Simulation summary

| compound | space group | case | theory | remark | calculated minimum direct band gap [eV] | lab value |
|---|---|---|---|---|---|---|
| SiC$_3$ | Imm2 | - | HSE06@PBE | - | 2.116 | - |
| ordered BiSbSe$_{0.5}$Te$_{2.5}$ | Cm | ε_[010] = +4.5%, uniaxial | r²SCAN+D3(BJ) | doubtful: the gap is so narrow that the bands may be crossed or inverted | 0.072 | - |
| Ge3Si5 | Cm | - | GFN1-xTB (tight binding) | - | 0.398 | - |
| ZrSiC$_2$ | P3m1 | 3 GPa | DFT (LDA) | doubtful: the gap is so narrow that the bands may be crossed or inverted | 0.254 | - |
| Cu2O | Pn-3m | - | PBE0 | - | 2.876 | band gap = 2.1 eV (direct) |
| SnSe$_2$ | - | two-dimensional crystal, strained +1% along both in-plane axes | LDA (VWN) | - | 0.976 | - |
| InS | P6$_3$/mmc | - | r²SCAN+rVV10+SOC | - | 1.254 | InS (β, orthorhombic): smallest direct gap = 2.58 eV |
| ordered AlAs$_{0.25}$Sb$_{0.75}$ | Cm | biaxial ε$_∥$ = -0.75%, (010) plane | DFT-PBE | - | 0.799 | - |
| SnGeSeTe | Pm | +5.4% shear strain between [100] and [010] | GLLB-SC | - | 1.035 | - |
| YSc3InN5 | Cm | +3.6% uniaxial strain along [010], other dimensions held | DFT-PBE | - | 1.303 | - |
| θ-Al$_2$O$_3$ | - | - | GLLB-SC | - | 8.215 | Al2O3 (R-3c): band gap = 8.8 eV |
| calcite-type ScBO3 | R-3c | +1.2% shear strain between [0001] and [1-100] | HSEsol | - | 6.314 | - |